When ordered W0.5Mo0.5O3 [P-1, no. 2] is calculated with r²SCAN, the shear modulus is 29 GPa and the Young's modulus is 71 GPa.
We ran band alignment in G0W0 (on r²SCAN's bands) on the (001) surface of RbPb2I4Br [I4/mcm] (against: water) (remark: about 0.9 eV more on a face of like energy; the crystal distorts in a learned potential) and found that its ionisation energy by G0W0 is 6.30 eV, its electron affinity by G0W0 is 2.57 eV and its margin for making oxygen at pH 7 by G0W0 is 1.04 eV.
When C31P2S15F96 [P1, no. 1] is calculated with HSE, the computed least direct gap is 2.02 eV.
We ran r²SCAN+rVV10 on PbGe2O6 [P-31m, no. 162] and found that its bulk modulus is 196 GPa.
When CdZn2BeS4 [Pmn21] is calculated with r²SCAN, the volume is 19 Å³ per atom.
We ran HSE on ScAgSi2O6 [C2/c, no. 15] and found that its net moment is 0.0 μB per atom.
We ran r²SCAN on Ni2Zr2Hf(2 0 1) surface [P4/mbm, no. 127] (no spin) and found that its work function is 3.8 eV.
We ran r²SCAN on Mn6Sr5NaO18(10-10) surface [P63, no. 173] and found that its surface energy is 0.9 J/m².
When NaPtSc6I12 [R-3] is calculated with HSE, the computed least direct gap is 0.67 eV.
When Ga3Ni2 [P-3m1, no. 164] is calculated with r²SCAN, the volume is 14 Å³ per atom. Measurements on it find a volume of 13.89 Å³/atom (diffraction).
When the (01-15) surface of GdCd7Zn8GeTe7Se8 [R3m] is calculated with r²SCAN+rVV10, the surface energy is 0.5 J/m².
When Cd6GeTe8(1 0 1) surface [Imm2, no. 44] is calculated with r²SCAN+rVV10, the surface energy is 0.3 J/m².
When PdK6I4 [R-3c, no. 167] is calculated with HSE, the computed least direct gap is 1.74 eV and the computed band gap with spin-orbit coupling is 1.73 eV.
When Sc2TaC2H2 [R-3m, no. 166] is calculated with r²SCAN, the energy of formation is -0.8 eV per atom.
When Mg3Pd4Si [P4/mmm] is calculated with r²SCAN, the energy of formation is -0.6 eV per atom.
When MnHfAs [Pnma, no. 62] is calculated with r²SCAN, the bulk modulus is 134 GPa.
When RbCsSiTe3 [C2/m, no. 12] is calculated with HSE, the computed least direct gap is 1.87 eV.
When Ni3Sm3Sb4(1 1 0) surface [I-43d, no. 220] (no spin) is calculated with r²SCAN, the surface energy is 1.1 J/m².
When Ca4CN4(2 0 1) surface [Pnma, no. 62] is calculated with r²SCAN+rVV10 (remark: may be polar), the surface energy is 1.0 J/m².
We ran HSE on CaLa2ZrO6 [Ibca] and found that its computed band gap is 4.3 eV.
When SmCaSi2 [Pmmn, no. 59] is calculated with r²SCAN, the bulk modulus is 71 GPa.
We ran r²SCAN on Au2ZnO4 [Fddd, no. 70] and found that its energy of formation is -0.5 eV per atom.
When Ir2VLi(1 1 1) surface [Fm-3m, no. 225] is calculated with r²SCAN+rVV10, the surface energy is 3.4 J/m².
We ran r²SCAN on Li2CaBr4 [C2/m] and found that its energy of formation is -2.0 eV per atom.